Computed values

Calculations on ordered Sr0.5Ca1.5Cu (space group C2/m, monoclinic) with r²SCAN yield a volume per atom of 32.3 Å³ per atom. With r²SCAN, we obtain for Li5PS4F2 (space group Amm2, orthorhombic) a volume per atom of 14.9 Å³ per atom. With r²SCAN, we obtain for Rb2WO2F4 (space group C2/m, monoclinic) a volume per atom of 16.7 Å³ per atom. With r²SCAN, we obtain for La12Ru6In (space group Im-3, cubic) a volume per atom of 29.0 Å³ per atom. With r2SCAN+U+rVV10, we obtain for KPbCo2Cl8 (space group R-3, rhombohedral) a volume per atom of 26.4 Å³ per atom. With r2SCAN+rVV10, we obtain for La10Os2I15 (space group P-1) a volume per atom of 40.5 Å³ per atom. With r2SCAN+U, we obtain for Na3Ni2ScO6 (space group C2/m, monoclinic) a volume per atom of 10.4 Å³ per atom. Calculations on Ba3Ag4Ga2 (space group C2/m, monoclinic) with r²SCAN yield a volume per atom of 29.7 Å³ per atom. With r²SCAN, we obtain for ordered Hf2.5Ti0.5In (space group I4/mmm, tetragonal) a volume per atom of 21.5 Å³ per atom. With r²SCAN, we obtain for Zr2TiPt4Sb4 (space group I-42m, tetragonal) a volume per atom of 22.6 Å³ per atom. With r²SCAN, we obtain for YGaAl4 (space group Immm, orthorhombic) a volume per atom of 18.9 Å³ per atom. Calculations on Y3RhPd2 (space group P4/mmm, tetragonal) with r²SCAN yield a volume per atom of 20.9 Å³ per atom. Calculations on LaCoSi2 (space group R-3m) with r²SCAN yield a volume per atom of 17.9 Å³ per atom. Calculations on C6H4N3Cl (space group P-1, triclinic) with r2SCAN+rVV10 yield a volume per atom of 10.2 Å³ per atom. In experiments on C6H4N3Cl (P-1), the volume is 10.63 Å³/atom (100 K, diffraction). Calculations on K5Bi2F12 (space group C2/m) with r²SCAN yield a volume per atom of 18.0 Å³ per atom. With r2SCAN+U+rVV10, we obtain for CsIn2TiI6 (space group Cm) a volume per atom of 39.8 Å³ per atom. Calculations on Ti2MnNi2Al5 (space group P4/mbm, tetragonal) with r²SCAN yield a volume per atom of 14.3 Å³ per atom. Calculations on La2Ir2Ga (space group C2/c, monoclinic) with r²SCAN yield a volume per atom of 22.2 Å³ per atom. With r²SCAN, we obtain for La2Ni4CuSb3 (space group P-4m2, tetragonal) a volume per atom of 19.1 Å³ per atom. With r2SCAN+rVV10, we obtain for LiSc(IO3)4 (space group P-1) a volume per atom of 14.6 Å³ per atom. Calculations on Zr6VIr5 (space group Cmmm) with r²SCAN yield a volume per atom of 17.7 Å³ per atom. With r²SCAN, we obtain for Y3TiGa12 (space group P4/mmm, tetragonal) a volume per atom of 18.2 Å³ per atom. Calculations on C16H13NO5S2Se (space group P21, monoclinic) with r2SCAN+rVV10 yield a volume per atom of 10.2 Å³ per atom. Calculations on Cs2NaCoO4 (space group P21/m, monoclinic) with r2SCAN+U yield a volume per atom of 18.8 Å³ per atom. With r²SCAN, we obtain for LaMgAg2 (space group Fm-3m, cubic) a volume per atom of 23.6 Å³ per atom. Calculations on Sc2WRh5B2 (space group P4/mbm) with r²SCAN yield a volume per atom of 13.6 Å³ per atom. Calculations on K2NiTiSe4 (space group C2/c, monoclinic) with r2SCAN+rVV10 yield a volume per atom of 28.2 Å³ per atom. With r²SCAN, we obtain for Nb3V5Ir4B8 (space group Pm, monoclinic) a volume per atom of 10.8 Å³ per atom. With r²SCAN, we obtain for Sr2Ca5Sn3N2 (space group Cmmm) a volume per atom of 25.6 Å³ per atom. With r²SCAN, we obtain for Ca2In7Sn2 (space group C2/m) a volume per atom of 27.4 Å³ per atom. Calculations on PbGe2O6 (space group P-31m, trigonal) with r²SCAN yield a volume per atom of 10.8 Å³ per atom. With r²SCAN, we obtain for NaCu2AcF8 (space group I422) a volume per atom of 13.9 Å³ per atom.